First-principles data

ZnSiO$_{3}$ (R$\bar{3}$c) / MACE-MPA-0 (machine-learned potential) / elastic tensor component C$_{44}$: 24.59 GPa / Poisson's ratio (Hill): 0.345 / longitudinal sound velocity v$_{l}$ (polycrystalline): 6.089 km/s / transverse sound velocity v$_{t}$ of the polycrystalline aggregate: 2.959 km/s / Debye temperature (elastic): 442.1 K
Pt$_{2}$CuAl$_{2}$ (P3m1) / optB88-vdW / DOS within ~0.2 eV of E$_{F}$: 0.455 states/eV per atom
Cs$_{2}$RbTlCl$_{4}$ (I4/mmm) / DFT-PBEsol / cell volume per atom: 37 Å3/atom
TaZrN2 (P-62m) / PET-OMAD-S (machine-learned potential) / E$_{form}$: -1.5 eV atom⁻¹
Cd$_{6}$SeS$_{3}$Te$_{2}$ (C2) / hybrid DFT (HSE06) (remark: without LO-TO splitting) / top zone-centre optical mode: 265 cm-1
Fe$_{4}$Pt$_{4}$AlGa (P2/m) / DFT (r2SCAN) / DOS within ~0.4 eV of E$_{F}$: 0.568 states/eV per atom / near-E$_{F}$ spin polarization: -41.25 % / VRH shear modulus G: 45.72 GPa / Hill Young's modulus E$_{H}$: 126.8 GPa / largest normal-mode wavenumber at the simulation cell's Brillouin-zone center: 315.6 cm-1 / largest atomic spin magnetic moment: 3.127 Bohr magnetons
CoC$_{2}$N$_{2}$S$_{2}$ (C2/m) / PBE0 (remark: doubtful: the run may have ended in a false, metastable or unconverged electronic or spin state) / magnetic moment: 0.1 μB/atom
Pb$_{2}$VO$_{4}$ (I4/mmm) / PBEsol+SOC / DOS within ~0.2 eV of E$_{F}$: 0.311 states/eV per atom / largest atomic spin magnetic moment: 0.933 Bohr magnetons / largest magnitude of the atomic orbital moment μ$_{L}$: 0.009 Bohr magnetons
TaNb$_{2}$WO$_{6}$ (R3) / DFT (r2SCAN) / DOS within ~0.4 eV of E$_{F}$: 0.568 states/eV per atom / largest normal-mode wavenumber at the simulation cell's Brillouin-zone center: 595.2 cm-1
CdZn$_{2}$SeTe$_{2}$ (P3m1) / TM / calculated direct gap E$_{g}$,dir: 0.388 eV
SiC (Imm2), +1.5% biaxial strain in the (001) plane / DFT (r2SCAN) / cell volume per atom: 12 Å3/atom; vs experimental value: unstrained SiC (R3m): volume 10.33 Å³/atom (diffraction)
GaAlAsBi (P3m1) / PET-OMAD-S (machine-learned potential) / cell volume per atom: 27 Å3/atom